{"formula": "W3MoB8", "sg": "P3m1", "xc": "PET-OMat-S (machine-learned potential)", "V/N [Å3/atom]": 9.2}
{"formula": "rock-salt HfN", "case": "-2.4% isotropic strain within the (001) plane", "xc": "PBEsol", "V/N [Å3/atom]": 10.9, "experiment": "unstrained HfN (Fm-3m): volume = 11.53 Å³/atom (diffraction)"}
{"formula": "InGaPSb", "sg": "Cm", "case": "-1.6% [001] uniaxial strain", "xc": "PBEsol", "V/N [Å3/atom]": 26.6}
{"formula": "GeSi3O8", "sg": "Pmmm", "case": "+0.8% isotropic strain within the (001) plane", "xc": "rigid-ion Morse (force field)", "V/N [Å3/atom]": 8.7}
{"formula": "MoSTe", "sg": "P-3m1", "case": "+0.8% isotropic strain within the (0001) plane", "xc": "PBE+D3(BJ)", "V/N [Å3/atom]": 20.8}
{"formula": "BaO", "sg": "P6_3/mmc", "xc": "LDA", "V/N [Å3/atom]": 23.8}
{"formula": "Ge7Si", "sg": "Pmm2", "case": "-1.5% isotropic strain within the (100) plane", "xc": "LDA", "V/N [Å3/atom]": 21.0}
{"formula": "In2AsAlN4", "sg": "Pm", "xc": "PET-OMat-S (machine-learned potential)", "V/N [Å3/atom]": 14.6}
{"formula": "Ba2FeI6", "sg": "Fm-3m", "xc": "PBE", "V/N [Å3/atom]": 37.8}
{"formula": "OsRuAl4", "sg": "C2/m", "xc": "PBE", "V/N [Å3/atom]": 14.0}
{"formula": "CaGe2", "sg": "P-3m1", "xc": "MACE-MPA-0 (machine-learned potential)", "V/N [Å3/atom]": 23.3}
{"formula": "InSn", "sg": "Cmme", "case": "under 0.5 GPa pressure", "xc": "r2SCAN", "V/N [Å3/atom]": 26.7}
{"formula": "Zr4SiC", "sg": "Imma", "case": "+0.8% biaxial strain in the (001) plane", "xc": "PBEsol", "V/N [Å3/atom]": 19.7}
{"formula": "Ga2NP", "sg": "P-3m1", "xc": "rVV10", "V/N [Å3/atom]": 14.1}
{"formula": "ScAl3N4", "sg": "Pm-3m", "case": "+1% [110] uniaxial strain", "xc": "PET-MAD-S 1.6 (machine-learned potential)", "V/N [Å3/atom]": 9.2}
{"formula": "Hf3NbO8", "sg": "Amm2", "xc": "CHGNet 0.3.0 (machine-learned potential)", "V/N [Å3/atom]": 11.2}